[EAM (force field)] Ta3Mo4 (R3m, no. 160): volume per atom = 16.5 Å³ per atom
[rev-vdW-DF2] Mo4AuGeC2 (P-6m2, no. 187): volume per atom = 13.8 Å³ per atom
[PET-OMAD-S (machine-learned potential)] MgAuSb (F-43m, no. 216), under biaxial strain of -2% in the (001) plane: volume per atom = 22.1 Å³ per atom
[optB88-vdW] C5H7N3O3 (P21/c, no. 14), external pressure of 4 GPa: volume per atom = 7.8 Å³ per atom; vs observed: C5H7N3O3 (P21/c) at ambient pressure: volume = 9.69 Å³/atom (200 K, diffraction)
[PET-OMAD-S (machine-learned potential)] PdSn4 (Ccce, no. 68), under biaxial strain of +1% in the (001) plane: volume per atom = 23.7 Å³ per atom; vs observed: unstrained PdSn4 (Ccce): volume = 23.55 Å³/atom (diffraction)
[GGA-PBEsol] UAsSe (P4/nmm): volume per atom = 20.9 Å³ per atom; vs observed: volume = 22.11 Å³/atom (diffraction)
[SevenNet-l3i5+D3(BJ) (machine-learned potential)] Li2TeCl6 (P-31m, no. 162), uniaxially strained by +3% along [1-100]: volume per atom = 23.6 Å³ per atom
[rVV10] CI3F (Pnma, no. 62), external pressure of 4.5 GPa: volume per atom = 25.7 Å³ per atom
[HSE] ZrTe (P63mc, no. 186): volume per atom = 28.0 Å³ per atom; vs observed: ZrTe (P-6m2): volume = 23.68 Å³/atom (diffraction)
[SevenNet-l3i5 (machine-learned potential)] Fe4Pd3Ni (I4/mmm, no. 139), under biaxial strain of -1.6% in the (001) plane: volume per atom = 13.1 Å³ per atom
[GGA-PBEsol] Al2Ti2O7 (C2/c, no. 15), uniaxially strained by +2.25% along [001]: volume per atom = 12.2 Å³ per atom
[rev-vdW-DF2] SnS (P21/m, no. 11): volume per atom = 24.2 Å³ per atom; vs observed: SnS (Pnma): volume = 24.54 Å³/atom (diffraction)
[PBEsol+D3(BJ)] Sr2CaBr6 (C2/m, no. 12), uniaxially strained by +1.5% along [001]: volume per atom = 31.8 Å³ per atom
[GGA-PBEsol] CoIr3 (Pm-3m, no. 221), under biaxial strain of +2.4% in the (001) plane: volume per atom = 13.5 Å³ per atom
[MACE-MPA-0 (machine-learned potential)] Sc3Pd2Zn3Ga (P-6, no. 174): volume per atom = 17.5 Å³ per atom
[MEAM (force field)] WNi7 (Fm-3m, no. 225), uniaxially strained by +0.8% along [111]: volume per atom = 11.5 Å³ per atom
[PET-OMAD-S+D3(BJ) (machine-learned potential)] ScInSe3 (R3m, no. 160): volume per atom = 24.5 Å³ per atom
[vdW-DF2] MnIr2Ge (Fm-3m, no. 225): volume per atom = 15.6 Å³ per atom
[PET-MAD-S 1.6+D3(BJ) (machine-learned potential)] C6H10F6N2Si (P2/c, no. 13), external pressure of 2 GPa: volume per atom = 8.4 Å³ per atom; vs observed: C6H10F6N2Si (P2/c) at ambient pressure: volume = 9.40 Å³/atom (100 K, diffraction)
[r²SCAN] InSiP (R3m, no. 160): volume per atom = 23.7 Å³ per atom
[PET-OMat-S (machine-learned potential)] GdCoAl4 (Cmcm, no. 63): volume per atom = 17.4 Å³ per atom
[r²SCAN] ordered LiHf0.5Zr1.5N3 (Cm, no. 8): volume per atom = 11.8 Å³ per atom
[MACE-MPA-0 (machine-learned potential)] Mo2C (Pbcn, no. 60), under biaxial strain of +0.5% in the (100) plane: volume per atom = 12.5 Å³ per atom
[PET-MAD-S 1.6 (machine-learned potential)] Mg2Sc2Ti (I4/mmm, no. 139): volume per atom = 22.4 Å³ per atom
[HSE] Hf3Co4Al (R-3m, no. 166): volume per atom = 15.3 Å³ per atom
[SCAN+rVV10] SrMnSb2 (P4/nmm, no. 129), under biaxial strain of -0.75% in the (001) plane: volume per atom = 27.3 Å³ per atom
[optB86b-vdW] ZrGe (Pnma, no. 62), external pressure of 4 GPa: volume per atom = 18.3 Å³ per atom
[GGA-PBEsol] ScB3N4 (P-43m, no. 215), ordered, space group P-42m: volume per atom = 7.7 Å³ per atom
[DFT-LDA] HfO2 (Pmn21, no. 31): volume per atom = 10.7 Å³ per atom; vs observed: HfO2 (P21/c): volume = 11.53 Å³/atom (diffraction)
[GGA-PBEsol] BeHgGe2P4 (Fmm2, no. 42): volume per atom = 19.4 Å³ per atom
[PET-MAD-S 1.6 (machine-learned potential)] PbSnO3 (Fd-3m), at 2 GPa: volume per atom = 14.8 Å³ per atom; vs observed: PbSnO3 (Fd-3m) at ambient pressure: volume = 15.39 Å³/atom (diffraction)
[r²SCAN] La4PSbAs2 (Cmmm), -1.5% biaxial strain in the (001) plane: volume per atom = 30.0 Å³ per atom